Ba₃P₂S₈ (barium orthothiophosphate) (P2₁/c) | r2SCAN+rVV10 | atomic volume: 25.6 Å³ per atom
MgBe2N2 (P-3m1) | DFT-r2SCAN | atomic volume: 7.6 Å³ per atom; vs measured: volume 7.70 Å³/atom (diffraction)
Zn2HfTiN4 (P3m1) | DFT-r2SCAN | atomic volume: 11.3 Å³ per atom
Sc₄MgNa₂Si₈O₂₄ (C2/m) | DFT-r2SCAN | atomic volume: 12.1 Å³ per atom
AlMgLiF₆ (P321) | DFT-r2SCAN | atomic volume: 10.0 Å³ per atom
Cu3In7 (Im-3m) | DFT-r2SCAN | atomic volume: 20.9 Å³ per atom
LiGaO₂ (lithium gallate) (Pna2₁) | DFT-r2SCAN | atomic volume: 10.7 Å³ per atom; vs measured: volume 10.75 Å³/atom (diffraction)
Cs2YBi (Cmcm) | DFT-r2SCAN | atomic volume: 62.7 Å³ per atom